Q: What does GFN1-xTB (tight binding) give for B1 SiC (biaxially strained by +3% in the (001) plane)?
A: The atomic volume is 10 Å^3/atom.
As measured, unstrained SiC (R3m) has a volume of 10.35 Å³/atom (diffraction).

Task: estimate the GGA-PBEsol result for ScTaIn2As2 (F222) (biaxially strained by +1.5% in the (001) plane).
Answer: atomic volume 19 Å^3/atom

Q: What does GGA-PBEsol give for Cs2AgBiBr6 (P4/mmm) (P4/mmm order with 67% unlike pairs)?
A: The atomic volume is 35 Å^3/atom.

Q: What does Stillinger-Weber (force field) give for zinc-blende ZnS (F-43m) (+1.6% biaxial strain in the (001) plane)?
A: The atomic volume is 20 Å^3/atom.
In experiments on unstrained ZnS (F-43m), the volume is 20.51 Å³/atom (diffraction).

Q: What does r²SCAN give for Ga2TeS (Fmmm)?
A: The atomic volume is 26 Å^3/atom.

Task: estimate the GGA-PBE result for Ca2FeH6 (Fm-3m).
Answer: atomic volume 10 Å^3/atom

Q: What does GGA-PBEsol give for CoAuAg2 (Pmm2) (no spin)?
A: The atomic volume is 15 Å^3/atom.

Task: estimate the PET-OMAD-S (machine-learned potential) result for LaPdRuSn2 (I-4m2) (uniaxially strained by -1.6% along [001]).
Answer: atomic volume 22 Å^3/atom

Q: What does PET-OMat-S (machine-learned potential) give for Sr3Ru2O7 (I4/mmm) (-1.5% biaxial strain in the (100) plane)?
A: The atomic volume is 13 Å^3/atom.
Experiment gives unstrained Sr3Ru2O7 (I4/mmm) a volume of 12.96 Å³/atom (diffraction).

Q: What does DFT-LDA give for Mg3Zn2O5 (I4/mmm) (at 20 GPa)?
A: The atomic volume is 8 Å^3/atom.

Q: What does GGA-PBEsol give for rock-salt WN?
A: The atomic volume is 10 Å^3/atom.
In experiments on WN (P-6m2), the volume is 10.23 Å³/atom (diffraction).

Q: What does r²SCAN give for InBa2NbO6 (P4/mmm)?
A: The atomic volume is 14 Å^3/atom.

Task: estimate the GGA-PBEsol result for Lu2FeCoC2 (Pmmm) (biaxially strained by +2.4% in the (100) plane).
Answer: atomic volume 14 Å^3/atom

Q: What does GGA-PBEsol give for Co2PtNi (Pmmm)?
A: The atomic volume is 12 Å^3/atom.

Task: estimate the PET-OMat-S (machine-learned potential) result for CdGeSTe (R3m).
Answer: atomic volume 25 Å^3/atom

Q: What does revPBE give for rutile NbO2 (external pressure of 2 GPa)?
A: The atomic volume is 12 Å^3/atom.
Experimentally, NbO2 (I41/a) at ambient pressure has a volume of 11.69 Å³/atom (diffraction).